crystal  space group  case  lab value  theory  result
Bi2MgO6  P42/mnm  -  band gap 1.8 eV (approximate, n-type conducting)  HSE  computed direct gap Eg^dir 1.09 eV
Mg₅Tc₂N₈  Pm  compare: mixture  -  DFT-LDA  V_LDA 13.19 Å^3/atom; E_f (LDA) -0.687 eV atom⁻¹
tsumoite (bismuth monotelluride)  -  -  volume 33.94 Å³/atom (diffraction)  r2SCAN+rVV10  cell volume per atom 35 Å^3/atom
Tl2Ge4S5  P21/c  -  -  vdW-DF3-opt2  total magnetic moment per atom 0.0 μ_B/atom
In₂Mo₅O₁₀  C2/m  -  -  r²SCAN  density 7.38 g/cm3; energy relative to competing phases 161 meV/atom; cohesive energy 5.31 eV atom⁻¹; DOS(EF) 0.35 per eV per atom
LaPt₁₂Cu₂₁Zn₂  R3̄  -  -  r²SCAN  density 13.45 g/cm3; energy relative to competing phases 113 meV/atom; cohesive energy 4.56 eV atom⁻¹; DOS(EF) 0.35 per eV per atom
Pb₁₅GdAsS₁₅  R3̄m  -  -  HSE  computed energy gap 0.6 eV
CsAg₂PaTe₄  C2/m  -  -  r²SCAN  cell volume per atom 36 Å^3/atom